First-principles data

| formula | space group | system | functional | remark | result | lab value |
|---|---|---|---|---|---|---|
| ordered W₀.₅Mo₀.₅O₃ | P4cc, #103 | -2.25% biaxial (001) strain at constant perpendicular cell length | PBEsol | doubtful | hole mass (harmonic mean over directions) 1.126 m_e | - |
| NbTi₃Si₄ | Pm, #6 | - | PET-OMAD-S (machine-learned potential) | - | lowest optical phonon at the zone centre (negative if imaginary) 160.2 cm⁻¹ | - |
| Ru2Rh | C2/c | +1.2% uniaxial strain along [001] | rVV10 | - | density of states within about 0.2 eV of the Fermi level 0.901 states/eV per atom | - |
| ordered W₀.₅Mo₀.₅STe | P6̄m2, #187 | uniaxial [0001] strain of +0.5% | PET-OMAD-S+D3(BJ) (machine-learned potential) | - | lowest optical phonon at the zone centre (negative if imaginary) 35.37 cm⁻¹ | - |
| HfS₂ (hafnium disulfide) | - | two-dimensional (2D) nanosheet | PBE | - | ionization energy 6.40 eV | - |
| ordered Hg₀.₅Zn₀.₅S₀.₅Se₀.₅ | P3m1, #156 | (101̄0) in-plane biaxial strain of -2.4% | MACE-MPA-0 (machine-learned potential) | - | volume 24.7 Å³ per atom | - |
| ordered CdSe₀.₅Te₀.₅ | P4̄m2, #115 | +3% biaxial (001) strain at constant perpendicular cell length | PBEsol | - | mean in-plane stress, positive in tension 2.612 GPa | - |
| wurtzite aluminum antimonide | - | (0001) in-plane biaxial strain of -0.75% | GW (G0W0@LDA) | - | calculated smallest direct gap 1.493 eV | unstrained AlSb (F-43m): smallest direct gap = 2.27 eV (300 K) |
| Nb₄MoCN₄ | R3m, #160 | at p = 7.5 GPa | rev-vdW-DF2 | - | density of states within about 0.2 eV of the Fermi level 0.426 states/eV per atom | - |
| In₃Ga₂AlAsN₅ | P3m1, #156 | at p = 4 GPa | PBEsol | - | volume 14.5 Å³ per atom | - |
| ErPrCo₂Si₄ | Immm, #71 | - | PBE | - | volume 16.9 Å³ per atom | - |
| thortveitite (scandium disilicate) | C2/m, #12 | - | PBE | - | formation energy -3.17 eV per atom | - |
| PdNi₃Ag₂Sn₂ | Pm, #6 | - | PBEsol | - | density of states within about 0.2 eV of the Fermi level 0.601 states/eV per atom | - |
| Mg5In | P-62m | +1.5% uniaxial strain along [0001], other dimensions held | LDA | doubtful | density of states within about 0.2 eV of the Fermi level 0.430 states/eV per atom | - |
| Tl₅InBi₆ | I4/mmm, #139 | - | PBEsol | - | volume 29.6 Å³ per atom | - |
| TaNb₂WC₄ | Pmm2, #25 | - | PBEsol | - | density of states within about 0.2 eV of the Fermi level 0.633 states/eV per atom | - |
| Ni3O2F4 | Pmn21 | - | PBE | not the ground state | density of states within about 0.4 eV of the Fermi level 0.502 states/eV per atom; spin polarisation near the Fermi level -2.46 %; largest spin moment on one atom 1.191 μB | - |
| WAl₃ | I4/mmm, #139 | - | SevenNet-l3i5 (machine-learned potential) | - | volume 15.1 Å³ per atom | - |
| ordered SnSe₀.₂₅Te₀.₇₅ | C2/m, #12 | - | PBEsol | - | formation energy -0.32 eV per atom | - |
| BaMnSb2 | I4/mmm | -1% biaxial strain in the (001) plane | PBE | - | volume 30.2 Å³ per atom | unstrained BaMnSb2 (I4/mmm): volume = 31.22 Å³/atom (diffraction) |
| EuPbS₂ | R3̄m, #166 | - | SevenNet-0 (machine-learned potential) | - | formation energy -1.34 eV per atom | - |
| Co₃Ni₂Si₁₀ | C2/m, #12 | - | MACE-MPA-0 (machine-learned potential) | - | shear modulus (Hill average) 67.95 GPa; Young's modulus (Hill average) 182.2 GPa; Poisson's ratio (Hill average) 0.341; longitudinal speed of sound in a polycrystal 7.608 km/s; transverse speed of sound in a polycrystal 3.740 km/s; elastic Debye temperature 530.3 K | - |
| PbSi₂N₄ | Imma, #74 | - | PBEsol | - | shear modulus (Hill average) 144.2 GPa; Young's modulus (Hill average) 355.3 GPa; Poisson's ratio (Hill average) 0.232; longitudinal speed of sound in a polycrystal 7.570 km/s; transverse speed of sound in a polycrystal 4.474 km/s; elastic Debye temperature 673.6 K | - |
| In₂GaAl₃Sb₆ | Cm, #8 | - | r2SCAN | doubtful: it includes the strain energy of another functional's geometry | formation energy -0.22 eV per atom | - |
| NaLaCo₆O₈ | Pm3̄, #200 | - | PBE+U | - | lattice constant a 5.729 Å | - |
| Sb₂SiWO₈ | Pm, #6 | - | rev-vdW-DF2 | - | formation energy -1.96 eV per atom | - |
| B1 chromium nitride | - | - | PBE | not the ground state | bulk modulus 201 GPa | bulk modulus = 257 GPa (powder, 300 K, synchrotron X-ray diffraction in a large-volume press) |
| GaB₂As₃ | Imm2, #44 | (001) in-plane biaxial strain of -0.5% | PET-OMat-S (machine-learned potential) | - | lowest optical phonon at the zone centre (negative if imaginary) 103.6 cm⁻¹ | - |
| zinc-blende NbN | F-43m | - | r2SCAN | - | density of states within about 0.2 eV of the Fermi level 0.679 states/eV per atom; mean Fermi velocity 3.816 10⁵ m/s; energy relative to the wurtzite structure 40.85 meV/atom | - |
| Ca₃CdCu₂O₆ | P2/m, #10 | - | PBE | - | volume 12.9 Å³ per atom | - |
| ordered CuAl₀.₅Ga₀.₅O₂ | Imm2, #44 | (001) in-plane biaxial strain of -0.5% | PET-OMat-S (machine-learned potential) | - | volume 10.7 Å³ per atom | - |
| ordered ZrSi₀.₅Ge₀.₅ | Pmmm, #47 | - | PET-OMat-S (machine-learned potential) | - | lowest optical phonon at the zone centre (negative if imaginary) 93.41 cm⁻¹ | - |